Computed values

1. Nb2Ti2GeSi (space group P4mm): HSE06 volume 16 Å³ per atom
2. Na2Cu2ZrO4 (sodium copper zirconium oxide) (space group C2/m): GGA-PBEsol volume 13 Å³ per atom
3. Ge3S3SeTe2 (space group P31m): r2SCAN+D3(BJ) volume 23 Å³ per atom
4. 15R-ZnS (space group R3m), +2.4% uniaxial strain along [11-20]: GGA-PBEsol volume 19 Å³ per atom [experimental value: unstrained ZnS (15-layer polytype, R3m): volume = 19.85 Å³/atom (diffraction)]
5. Be2Ge2P3As (space group C2): optB86b-vdW volume 18 Å³ per atom
6. Fe5Ni intermetallic (space group P4/mmm), -1.5% uniaxial strain along [001]: GGA-PBEsol (remark: not the ground state) volume 11 Å³ per atom
7. CsLaSe2O8 (space group P-3m1): GGA-PBEsol volume 22 Å³ per atom
8. FeGe2 (iron germanide) (space group I4/mcm), +0.8% biaxial strain in the (110) plane: r²SCAN volume 15 Å³ per atom